DFT results

With r²SCAN+rVV10, we obtain for Ta<sub>7</sub>Ru<sub>6</sub>B<sub>8</sub> (space group P6/m, hexagonal) a density of 13.43 g/cm3, a decomposition energy (negative if stable) of -15 meV/atom, an E<sub>coh</sub> of 7.81 eV atom⁻¹ and a DOS at E<sub>F</sub> of 0.42 per eV per atom.

With RPA, on RPBE's structures, we obtain for the (112) surface plane of Sr<sub>2</sub>Pt<sub>2</sub>Cu (space group Immm, orthorhombic) an E<sub>ads</sub>(H) from the RPA of -0.60 eV.

With r2SCAN, we obtain for TaCu (space group P4/nmm, tetragonal) a calculated VBM–CBM gap of 0.0 eV.

Calculations on the (211) surface of Er3Cu3Sb4 (space group I-43d) (another cut) with r²SCAN+rVV10 (remark: may be polar) yield an E<sub>surf</sub> of 1.4 J m⁻².

With HSE06, we obtain for Tl<sub>3</sub>Al<sub>13</sub>S<sub>21</sub> (space group Cm, monoclinic) a calculated smallest valence-to-conduction band separation at the same k-point of 4.14 eV, a calculated SOC-corrected band gap of 3.88 eV, a density of 3.11 g/cm3 and a decomposition energy (negative if stable) of 0 meV/atom.

Calculations on CuIn2PSe2 (space group I-4m2) with r2SCAN yield a density of 5.35 g/cm3, a decomposition energy (negative if stable) of 7 meV/atom and an E<sub>coh</sub> of 3.35 eV atom⁻¹.

With r2SCAN, we obtain for the (101) surface plane of NbRhGe (space group Pnma, orthorhombic) a WF of 4.2 eV.

Calculations on Rb<sub>2</sub>ZnGeTe<sub>4</sub> (space group I-42m, tetragonal) with r²SCAN+rVV10 yield a G of 13 GPa and a Young's modulus of elasticity of 33 GPa.

With r²SCAN+rVV10, we obtain for the (311) surface plane of spinel MgSc<sub>2</sub>S<sub>4</sub> an E<sub>surf</sub> of 0.9 J m⁻².

Calculations on LiYB (space group Cmcm, orthorhombic) with r2SCAN yield a net spin moment of 0.0 μ_B/atom.

With r²SCAN+rVV10, we obtain for Mg4Pd5Sb4 (space group P-43m) a density of 7.33 g/cm3, a decomposition energy (negative if stable) of 13 meV/atom, an E<sub>coh</sub> of 3.76 eV atom⁻¹ and a DOS at E<sub>F</sub> of 0.36 per eV per atom.

Calculations on AcMg<sub>4</sub>Pd<sub>2</sub> (space group P4<sub>2</sub>/mnm, tetragonal) with r2SCAN yield an atomic volume of 22 Å^3/atom.

With r2SCAN, we obtain for Dy<sub>2</sub>Cu<sub>3</sub>Ga (space group Cm, monoclinic) an atomic volume of 18 Å^3/atom.

With PBEsol, we obtain for rocksalt TiN (compare: elements) a PBEsol equilibrium volume of 9.29 Å^3/atom and a PBEsol formation energy of -1.920 eV atom⁻¹. In the lab, it shows a volume of 9.51 Å³/atom (diffraction) and a formation enthalpy of -337.9 kJ/mol (fcc metal lattice, 298 K).

With r2SCAN, we obtain for rhombohedral YOF a K<sub>0</sub> of 146 GPa.

Calculations on Ca<sub>2</sub>RuO<sub>4</sub> (space group P2<sub>1</sub>/c, monoclinic) with r2SCAN yield a net spin moment of 0.3 μ_B/atom.

Calculations on ZrVGe (space group I4/mmm, tetragonal) with r2SCAN yield a G of 85 GPa and a Young's modulus of elasticity of 210 GPa.

With HSE06, we obtain for PrCrO<sub>3</sub> (space group Pnma, orthorhombic) (remark: 4f levels left out) a calculated smallest valence-to-conduction band separation at the same k-point of 4.45 eV. As measured, it has a band gap of 3.2 eV (powder, diffuse reflectance).

Calculations on the (001) surface plane of stannite-type Cu<sub>2</sub>ZnGeSe<sub>4</sub> with HSE06, as a correction to r²SCAN+rVV10 yield an IP (HSE06) of 5.11 eV and an EA (HSE06, most stable surface) of 4.26 eV.

Calculations on La<sub>6</sub>As<sub>5</sub>Te (space group C2/m, monoclinic) with r²SCAN+rVV10 yield an E<sub>f</sub> of -1.9 eV atom⁻¹.

With r2SCAN, we obtain for the (001) surface of CuPdF4 (space group P21/c) an E<sub>ads</sub> of OOH (r2SCAN) of 4.32 eV.

Calculations on Mg2Al2Se5 (space group P-3m1) with r²SCAN+rVV10 yield an E<sub>f</sub> of -1.2 eV atom⁻¹.

With HSE06, we obtain for SrAg2SiSe4 (space group I222) a minimum anti-site pair energy of 0.65 eV.

With r2SCAN, we obtain for the (001) surface plane of Fe<sub>2</sub>Co<sub>5</sub>Be (space group Pbam, orthorhombic) an E<sub>surf</sub> of 2.4 J m⁻².